First-principles data

With PET-OMat-S (machine-learned potential), we obtain for CdZnW2O8 (space group P2) a minimum optical phonon frequency ω_min at the Γ point (imaginary modes negative) of 81.64 1/cm.
Calculations on Na3As (space group P63/mmc) with DFT-PBE yield a c44 of 9.83 GPa, a Poisson's ratio (Hill) of 0.252, a speed of sound (longitudinal, polycrystalline) of 4.156 km s⁻¹, a polycrystalline shear wave velocity of 2.393 km s⁻¹ and a θD from the mean sound velocity of 269.1 K.
With DFT-PBE, we obtain for MoC (space group P3m1) a DOS near EF (about ±0.4 eV) of 0.432 states/eV per atom.
Calculations on Ta2FeBiO8 (space group Cm) with PET-OMat-S (machine-learned potential) (remark: without LO-TO splitting) yield a highest Γ-point phonon frequency of 811 1/cm.
With DFT (LDA), we obtain for AlSb (space group F-43m) (ε_biax = +1.5% in the (001) plane) an E_strained − E_unstrained of 3.077 meV per atom and a mean in-plane stress (negative in compression) of 1.171 GPa.
Calculations on ReTiS2Se2 (space group Pm) (ε_biax = +1% in the (001) plane) with DFT (LDA) yield a DOS near EF (about ±0.4 eV) of 0.511 states/eV per atom.
Calculations on AgWK2Cl6 (space group Fm-3m) with DFT-PBEsol yield a cell volume per atom of 25 A^3/atom.
Calculations on FeInPI (space group P4mm) with rev-vdW-DF2 yield a density of 5.482 g/cm3, an average nearest-neighbor distance ⟨dNN⟩ of 2.567 angstrom, a lattice constant a of 3.087 angstrom, a lattice parameter c of 10.44 angstrom and an average distance from the Fe site to its 5 nearest neighbors of 2.340 angstrom.
With DFT-PBE, we obtain for Sn3Cu2Au (space group Cm) a DOS near EF (about ±0.4 eV) of 0.380 states/eV per atom.
Calculations on SnMg2SiO6 (space group R3) (+1.5% [0001] uniaxial strain) with rigid-ion Morse (force field) yield a cell volume per atom of 10 A^3/atom.
Calculations on Mo3Sb7 (space group Im-3m) (at 3 GPa) with DFT-PBE yield a cell volume per atom of 22 A^3/atom.
With MACE-MPA-0 (machine-learned potential), we obtain for rock-salt NaBr (space group Fm-3m) a cell volume per atom of 28 A^3/atom. In the lab, it shows a volume of 26.65 Å³/atom (305 K, diffraction).
Calculations on ordered Sn0.5Ge0.5O2 (space group P321) (at 0.5 gigapascals) with DFT-r2SCAN yield a conduction-band effective mass of 0.43 mₑ.
With DFT (LDA), we obtain for C11b NbSi2 a cell volume per atom of 14 A^3/atom. When NbSi2 (P6222) is measured, the volume is 14.60 Å³/atom (diffraction).
With PET-OMat-S+D3(BJ) (machine-learned potential), we obtain for In4BAs2Sb3 (space group Cm) (remark: without LO-TO splitting) a highest Γ-point phonon frequency of 552 1/cm.
With DFT-r2SCAN, we obtain for PdAuAg6 (space group P4/mmm) a lattice constant a of 4.081 angstrom, a lattice parameter c of 8.158 angstrom, a density of 11.62 g/cm3, an average nearest-neighbor distance ⟨dNN⟩ of 2.868 angstrom, a shortest Au–neighbor distance in the first coordination shell of 2.885 angstrom and a distance from Au to its farthest first-shell neighbor of 2.907 angstrom.
Calculations on CaPbZr2O6 (space group Amm2) (at 16 GPa) with HSE06@PBE yield a calculated bandgap energy of 4.0 eV.
Calculations on WC-type NbN (space group P-6m2) (+0.5% biaxial strain in the (0001) plane) with DFT-r2SCAN (remark: without LO-TO splitting) yield a highest Γ-point phonon frequency of 529 1/cm.
With DFT-PBEsol, we obtain for AgK5S3 (space group P-62m) (ε_biax = +1.5% in the (0001) plane) a lattice constant a of 8.589 angstrom, a lattice parameter c of 4.649 angstrom, a density of 2.233 g/cm3, an average nearest-neighbor distance ⟨dNN⟩ of 2.872 angstrom, a shortest K–neighbor distance in the first coordination shell of 3.065 angstrom and a distance from K to its farthest first-shell neighbor of 3.334 angstrom.
Calculations on AlGaIn2N4 (space group Pm) (ε_biax = +2% in the (010) plane) with DFT-PBE yield a cell volume per atom of 14 A^3/atom.
With DFT-PBEsol, we obtain for Sn2Nb (space group Fddd) (in the VSn2 lattice) a DOS near EF (about ±0.4 eV) of 0.496 states/eV per atom.
With PET-MAD-S 1.6 (machine-learned potential), we obtain for GaCuSeTe (space group P3m1) a G_VRH of 24.21 GPa, a VRH Young's modulus of 63.23 GPa, a c11 of 95.18 GPa, a c12 of 43.72 GPa, a c13 of 26.58 GPa and a c33 of 105.0 GPa.
With PBE+D3(BJ), we obtain for β-Si3N4 a calculated minimum direct band gap of 4.521 eV. Experiment gives Si3N4 (Fd-3m) a band gap of 5.05 eV.
Calculations on GaInSc3N5 (space group Cm) (ε_biax = +1.2% in the (001) plane) with PET-OMat-S (machine-learned potential) yield an E_strained − E_unstrained of 3.279 meV per atom and a mean in-plane stress (negative in compression) of 3.688 GPa.
With DFT-PBE, we obtain for BaSrZrTiO6 (space group Pmmm) (-2.4% uniaxial strain along [010], other dimensions held) an E_strained − E_unstrained of 7.834 meV per atom and a uniaxial stress (tension positive) of -7.418 GPa.
Calculations on ZnGeO3 (space group Cm) (in the ZnSnO3 lattice) with DFT-PBEsol yield a Fermi-level density of states of 0.071 states/eV per atom.
Calculations on AlGa2In2N5 (space group C222) with DFT-PBEsol yield a calculated bandgap energy of 0.6 eV.
Calculations on Zr2OsCu (space group P4/mmm) with DFT-r2SCAN yield a DOS near EF (about ±0.2 eV) of 0.744 states/eV per atom and a mean magnitude of the group velocity on the Fermi surface of 3.384 10⁵ m/s.
Calculations on SnOsO (space group Pmn21) with mBJ yield a calculated bandgap energy of 0.8 eV.
With DFT-PBEsol, we obtain for Au4Hf3 (space group R-3) a cell volume per atom of 19 A^3/atom.
Calculations on HfTiCSi (space group R3m) (at 6 gigapascals) with revTPSS yield a cell volume per atom of 14 A^3/atom.
With DFT (LDA), we obtain for ordered Ge0.2Si0.8C (space group R3m) (at 10 gigapascals) a DOS near EF (about ±0.2 eV) of 0.152 states/eV per atom.